formula & space group & theory & remark & volume [Å³ per atom] & experimental value \\
\hline
orthorhombic Si$_3$Ge$_2$C & Cmc2$_1$, No. 36 & vdW-DF3-opt1 & - & 16.8 & - \\
ZnCdHg4S2Se4 & Cm & DFT (PBEsol) & - & 26.4 & - \\
triclinic Mg$_4$Zr$_3$TiO$_{12}$ & P$\bar{1}$, No. 2 & DFT (r2SCAN) & - & 11.0 & - \\
Ti3VC3 & Cmcm & DFT (r2SCAN) & - & 11.1 & - \\
rhombohedral FrNa$_2$Li$_3$P$_2$ & R$\bar{3}$m, No. 166 & DFT (r2SCAN) & - & 25.0 & - \\
monoclinic Fe$_2$Pt$_2$Pd$_5$ & C2/m, No. 12 & MACE-MPA-0 (machine-learned potential) & - & 14.9 & - \\
tetragonal PrPd2Si2 & I4/mmm & SevenNet-l3i5 (machine-learned potential) & not the ground state & 18.2 & - \\
tetragonal Ba$_2$In$_5$Al$_3$ & P$\bar{4}$m2, No. 115 & DFT (PBEsol) & - & 26.5 & - \\
BaMgGa3 & I-4m2 & PET-OMAD-S (machine-learned potential) & - & 23.1 & - \\
MgY2Au & P4/mmm & r²SCAN+D3(BJ)-ATM & - & 24.7 & - \\
cubic InNiSb & F$\bar{4}$3m, No. 216 & DFT (r2SCAN) & - & 20.0 & - \\
hexagonal Ca$_3$SeC$_3$ & P$\bar{6}$m2, No. 187 & MACE-MPA-0 (machine-learned potential) & - & 19.1 & - \\
tetragonal Zn$_4$Cd$_3$InGa$_4$ & I4mm, No. 107 & DFT (r2SCAN) & - & 18.8 & - \\
tetragonal Mg$_2$AuGaSe$_4$ & I$\bar{4}$2m, No. 121 & DFT (r2SCAN) & - & 25.3 & - \\
tetragonal U$_4$N$_4$ICl$_3$ & I4mm, No. 107 & DFT (PBEsol) & - & 20.1 & - \\
Sc4AgZn & P4/mmm & r²SCAN+SOC & - & 21.4 & - \\
hexagonal Sr$_3$Cu$_2$AgZn$_3$ & P$\bar{6}$2c, No. 190 & PET-OMat-S (machine-learned potential) & - & 23.7 & - \\
monoclinic Mg$_2$Pd$_5$Au$_5$ & C2/m, No. 12 & EAM (force field) & - & 16.5 & - \\
monoclinic Ca$_2$SiO$_4$ & C2/c, No. 15 & r²SCAN+D3(BJ) & - & 13.2 & Ca2SiO4 (P21/c): volume 12.24 Å³/atom (diffraction) \\
monoclinic SiGeS$_2$ & Cm, No. 8 & rVV10 & - & 23.5 & - \\
monoclinic Lu$_3$ScGe$_4$ & Cm, No. 8 & DFT (r2SCAN) & - & 20.5 & - \\
orthorhombic Fe$_5$Ag$_2$Pt$_2$Ni & Pmm2, No. 25 & DFT (PBEsol) & - & 13.2 & - \\
orthorhombic EuNiSi$_2$ & Cmcm, No. 63 & CHGNet 0.3.0 (machine-learned potential) & not the ground state & 17.4 & - \\
orthorhombic Ba$_2$Sr$_2$SeTe$_3$ & Cmmm, No. 65 & hybrid DFT (HSE06) & - & 38.9 & - \\
MgCu2SiTe4 & Pmn21 & MACE-MPA-0 (machine-learned potential) & - & 28.7 & - \\
rhombohedral B$_2$PSb & R3m, No. 160 & PET-OMat-S+D3(BJ) (machine-learned potential) & - & 14.6 & - \\
tetragonal HfZrN$_2$O & I4mm, No. 107 & MACE-MPA-0 (machine-learned potential) & - & 17.8 & - \\
monoclinic Sr$_3$CoC$_3$PN$_2$ & Pm, No. 6 & hybrid DFT (HSE06) & - & 19.2 & - \\
FrNa2SbS4 & I-42m & DFT (r2SCAN) & - & 30.9 & - \\
tetragonal Hf$_3$ZrO$_8$ & P$\bar{4}$2m, No. 111 & hybrid DFT (HSE06) & - & 11.0 & - \\
Au5Ag4 & I4/mmm & r²SCAN+D4 & - & 17.2 & - \\
triclinic H$_2$InPO$_5$ & P$\bar{1}$, No. 2 & PET-MAD-S 1.6 (machine-learned potential) & - & 10.3 & volume 10.28 Å³/atom (diffraction) \\